{"compound": "Na2TlScO4", "space_group": "P2/c", "system": "temperature: 300", "method": "Boltzmann equation in PET-MAD, on a structure that the potential relaxed and DFT didn't", "coherence fraction κ_C/κ_L at 300 K (MLIP, BTE) [%]": 18, "relative contribution of four-phonon processes to the scattering of heat-carrying modes at 300 K, from the Boltzmann transport equation with a machine-learned potential [%]": 10, "phonon mean free path at which the normalized cumulative κ_L reaches 0.5 (BTE with an MLFF, T = 300 K) [nm]": 15.9}
{"compound": "Rb3AuSn4", "space_group": "Imm2", "method": "r2SCAN+rVV10", "V/N [Å3/atom]": 38.9}
{"compound": "NbSe2Br2", "space_group": "C2/m", "method": "r2SCAN+rVV10 with independent particles and HSE06's gap, at long wavelengths", "Δn(ω→0) in the IPA": 0.246, "zero-frequency IPA refractive index n(0)": 2.63}
{"compound": "Na2Sr(CO3)2", "space_group": "R-3", "method": "HSE", "theoretical minimum direct band gap [eV]": 6.56}
{"compound": "MgZnMo3N5", "space_group": "P3m1", "method": "a learned potential, at 300 K with vibrations, on a structure that the potential relaxed and DFT didn't", "vibrationally corrected equilibrium volume at 300 K (machine learning interatomic potential) [Å3/atom]": 9.80}
{"compound": "WMoO6", "space_group": "P21", "method": "derived from perturbation theory for the dielectric response (r2SCAN)", "largest principal refractive index": 2.51, "max. principal BEC of Mo [e]": 8.98}
{"compound": "RaThTe4", "space_group": "P21", "system": "gap: G0W0, wavelength: 1064, thickness: 500", "method": "r2SCAN+rVV10 with independent particles and G0W0's gap", "IPA optical dielectric constant": 14.60}
{"compound": "Cu5Zn4Ga", "space_group": "R-3m", "method": "r²SCAN", "density ρ [g/cm^3]": 8.59, "energy relative to competing phases [meV/atom]": 17, "energy of cohesion [eV/atom]": 2.92, "density of states at the Fermi level [per eV per atom]": 0.22}
{"compound": "NH4BF4", "space_group": "F-43m", "system": "element: B, hole: whole", "method": "r2SCAN, with a whole hole", "energy of the first inflection in the boron K-edge XANES in the full core-hole (FCH) approximation [eV]": 198.7, "position of the lowest-energy peak in the boron K-edge X-ray absorption spectrum calculated with a full 1s core hole [eV]": 199.1, "absorption cross-section at the first B K-edge peak with a full core hole [Mb]": 32.629, "B K-edge XANES main peak position with a full core hole [eV]": 199.1}
{"compound": "TiNbCu", "space_group": "I4mm", "method": "r2SCAN+rVV10", "net magnetization [μ_B/atom]": 0.19}
{"compound": "Sr5(PO4)3F (strontium fluorapatite)", "space_group": "P63/m", "system": "gap: G0W0", "method": "the Bethe-Salpeter equation (on r2SCAN's bands)", "BSE binding energy of the lowest singlet exciton [eV]": 0.887, "first bright exciton energy above S_1 [meV]": 388, "E(first non-dark singlet) − E(S_1) [meV]": 35, "total oscillator strength density of the lowest-lying bright exciton [per nm³]": 0.40, "oscillator strength of the first bright exciton along its strongest polarization direction [per nm³]": 0.6, "E(S_1) − E(T_1) [meV]": 102.0}
{"compound": "TiRuRhIn", "space_group": "F-43m", "method": "r2SCAN with the coupling to phonons", "r2SCAN Sommerfeld coefficient [mJ/(mol K²)]": 1.15}
{"compound": "Ba2AgO3(OH)", "space_group": "Cm", "method": "r²SCAN", "net magnetization [μ_B/atom]": 0.00}
{"compound": "Ac2GeF2", "space_group": "P-3m1", "method": "r2SCAN, of the electrons alone, at long wavelengths", "refractive index n": 2.911, "birefringence Δn": 0.718}
{"compound": "MoMn2B4", "space_group": "Immm", "method": "r2SCAN, from the Fermi surface", "direction-averaged plasma frequency [eV]": 4.54}
{"compound": "1T-niobium diselenide", "method": "r²SCAN", "net magnetization [μ_B/atom]": 0.00}
{"compound": "Ba2CdSe3", "space_group": "Pnma", "method": "r2SCAN+rVV10", "formation energy [eV/atom]": -1.87}
{"compound": "SrMgNiH4", "space_group": "P213", "method": "r2SCAN+rVV10, without spin-orbit coupling, averaged at 300 K", "direction-averaged hole mass [m_0]": 2.24}
{"compound": "LaBe", "space_group": "P63/mmc", "method": "PBEsol with the coupling to phonons", "Sommerfeld coefficient [mJ/(mol K²)]": 2.98}
{"compound": "chalcopyrite lithium indium telluride", "method": "G0W0 from r2SCAN (with r2SCAN's spin-orbit coupling added)", "theoretical G₀W₀+SOC gap difference E_g(direct) − E_g(fundamental) [eV]": 0.00}
{"compound": "TlTiS2", "space_group": "R-3m", "method": "r²SCAN", "V/N [Å3/atom]": 21.5}
{"compound": "Ba3Au2", "space_group": "P4/mbm", "method": "linear response in r2SCAN", "λ_ep (r2SCAN)": 0.32}
{"compound": "RbK2AsO4", "space_group": "I-42m", "method": "r²SCAN", "net magnetization [μ_B/atom]": 0.00}
{"compound": "Hf3HgN", "space_group": "Cmcm", "method": "r2SCAN+rVV10", "theoretical energy gap [eV]": 0.00}
{"compound": "CsBeInF4", "space_group": "Pnma", "method": "r2SCAN+rVV10", "formation energy [eV/atom]": -2.93}
{"compound": "Ba2LuSbO6", "space_group": "Fm-3m", "system": "gap: HSE06, wavelength: 266, thickness: 500", "method": "PBE with spin-orbit coupling, by independent particles and with the shift to HSE06's gap, at long wavelengths", "static refractive index (independent-particle approximation with spin-orbit coupling)": 1.99, "static birefringence Δn (IPA, with SOC)": 0.000}
{"compound": "Mo2SBr2", "space_group": "Cmcm", "method": "r2SCAN+rVV10", "E_exf per unit area [meV/Å²]": 15.1}
{"compound": "Pb2MgWO6", "space_group": "R3", "method": "r²SCAN", "V/N [Å3/atom]": 12.8, "measured": "Pb2MgWO6 (Pnma): volume 12.88 Å³/atom (diffraction)"}
{"compound": "YRh2Zn3", "space_group": "Pma2", "method": "GGA-PBEsol", "formation energy [eV/atom]": -0.52}
{"compound": "RbKWO4", "space_group": "C2/m", "method": "r²SCAN", "electronic contribution to the dielectric constant": 2.56, "lowest zone-centre optical mode frequency [cm-1]": 19, "maximum phonon frequency ω_max at Γ (with NAC) [cm-1]": 940}
{"compound": "PbGa2Sb2O7", "space_group": "R32", "method": "r2SCAN, static, by perturbation theory", "maximum static SHG coefficient for parallel polarizations [pm/V]": 3.83, "static powder d_eff [pm/V]": 2.64}
{"compound": "Os2Au3Al3", "space_group": "P4/mmm", "method": "a learned potential, harmonic, on a structure that the potential relaxed and DFT didn't", "MLIP-predicted lowest ω_opt(Γ) (< 0 if imaginary) [cm-1]": 55, "maximum phonon frequency at Γ from a machine-learned interatomic potential (no NAC) [cm-1]": 363, "MLIP-predicted frequency of the softest cell-doubling mode (negative for an unstable mode) [cm-1]": 28, "largest imaginary phonon frequency from a machine-learning potential (given as negative, 0 if none) [cm-1]": 0, "highest phonon frequency from a machine-learned interatomic potential [cm-1]": 367, "first moment of the normalised phonon DOS from a machine-learned potential [cm-1]": 182}